Benchmark for TlAlF4 (I4/mcm)

Lattice constant a: calculated: DFT-PBE 5.189 Å; DFT-PBEsol 5.088 Å | experiment: 5.142 Å (diffraction)
Lattice constant c: calculated: DFT-PBEsol 12.7 Å; DFT-PBE 12.99 Å | experiment: 12.807 Å (diffraction)
Volume: calculated: DFT-PBEsol 13.72 Å³/atom; DFT-PBE 14.66 Å³/atom; DFT (LDA) 12.89 Å³/atom; DFT-r2SCAN 13.74 Å³/atom; PET-OMat-S (machine-learned potential) 14.58 Å³/atom; PET-MAD-S 1.6 (machine-learned potential) 13.68 Å³/atom; DFT-HSE06 14.27 Å³/atom; r2SCAN+rVV10 13.44 Å³/atom | experiment: 14.11 Å³/atom (diffraction)